Calculated properties

Sc$_{4}$TiCo$_{5}$ (space group No. 123), (1 0 5) facet by r2SCAN+rVV10 => surface energy γ 2.2 J m⁻²
Na$_{4}$Ti$_{5}$O$_{12}$ (space group No. 12) by r2SCAN meta-GGA => rigidity modulus 44 GPa, tensile modulus 110 GPa
BiScSe$_{3}$ (space group No. 11) by HSE06 hybrid DFT => calculated electronic band gap 1.6 eV
LaZn$_{3}$As$_{3}$ (space group No. 62) by r2SCAN meta-GGA => bulk modulus B 70 GPa
ZnBeGe$_{2}$N$_{4}$ (space group No. 7), neutral N vacancy by r2SCAN meta-GGA => ΔM$_{tot}$ per vacancy 1 Bohr magnetons
Ca$_{2}$As (space group No. 166) by optB86b-vdW => net magnetization 0.0 Bohr magnetons per atom
Cu$_{2}$CdGeSe$_{3}$S (space group No. 8) by the study of doping limits (r2SCAN, against HSE06's band edges) => depth of the n-type pinning level below the bottom of the conduction band 0.27 eV, p-type pinning energy relative to the VBM 0.09 eV, larger of the doping-limit offsets E$_{C}$ − E$_{lim}$(n) and E$_{lim}$(p) − E$_{V}$ 0.27 eV
Sc$_{4}$Pd$_{3}$Cu (space group No. 123) by r2SCAN meta-GGA => ρ 6.62 g cm⁻³, energy above the lowest-energy combination of other phases -1 meV per atom, E$_{coh}$ 4.79 eV per atom, DOS at E$_{F}$ 0.58 per eV per atom
TaV$_{2}$C (space group No. 63) by r2SCAN meta-GGA => ρ 10.39 g cm⁻³, energy above the lowest-energy combination of other phases 56 meV per atom, E$_{coh}$ 6.67 eV per atom, DOS at E$_{F}$ 0.36 per eV per atom
monoclinic Sr$_{2}$CaWO$_{6}$ by r2SCAN+U => bulk modulus B 127 GPa
TcNi$_{2}$ (space group No. 71), (0 1 2) facet, no spin by r2SCAN meta-GGA => surface energy γ 2.8 J m⁻²
AgGa7Si8O28 (space group P1) by r2SCAN meta-GGA => E$_{f}$ -2.4 eV per atom
Ag4Hg3Sn2Se9 (space group P1), (001) surface by r2SCAN+rVV10 => surface energy γ 0.3 J m⁻²
Al (space group Fm-3m) by r2SCAN meta-GGA => V/N 16 Å³/atom; vs measured: volume = 16.41 Å³/atom (diffraction)
alpha-Bi$_{2}$Mo$_{3}$O$_{12}$, interstitial H atom by the study of a defect (r2SCAN, against HSE06's band edges) => ΔE$_{f}$ of the defect at midgap under optimal growth conditions for its formation -0.16 eV
In$_{17}$NbSe$_{27}$ (space group No. 1) by r2SCAN meta-GGA => E$_{f}$ -0.7 eV per atom
Zr$_{2}$CdN (space group No. 194) by r2SCAN, harmonic => r2SCAN wavenumber of the lowest Γ-point optical phonon (negative when imaginary) 55 cm-1, highest q = 0 phonon frequency from the analytic part of the r2SCAN dynamical matrix 515 cm-1, DFT (r2SCAN) frequency of the lowest-lying period-doubling lattice mode (imaginary taken as negative) 33 cm-1, largest imaginary phonon frequency (r2SCAN, given as negative, 0 if none) 0 cm-1, ω$_{max}$ (r2SCAN) 523 cm-1, r²SCAN mean phonon frequency 233 cm-1
Gd2AgSi3 (space group Imm2) by r2SCAN+rVV10 => rigidity modulus 57 GPa, tensile modulus 145 GPa
Zr$_{4}$FeCo (space group No. 97) by r2SCAN meta-GGA => E$_{f}$ -0.1 eV per atom
Ru$_{3}$P$_{2}$ (space group No. 147) by r2SCAN meta-GGA => net magnetization 0.0 Bohr magnetons per atom
MnCoP$_{2}$ (space group No. 31) by r2SCAN meta-GGA => E$_{f}$ -0.5 eV per atom
N1 Sr3 Tl1 (space group C2/m, No. 12) by r2SCAN meta-GGA => lowest antisite pair formation energy 2.25 eV
Ta$_{5}$Ge (space group No. 65) by r2SCAN meta-GGA => bulk modulus B 201 GPa
Li$_{2}$CaGeO$_{4}$ (space group No. 121) by r2SCAN+rVV10 => net magnetization 0.0 Bohr magnetons per atom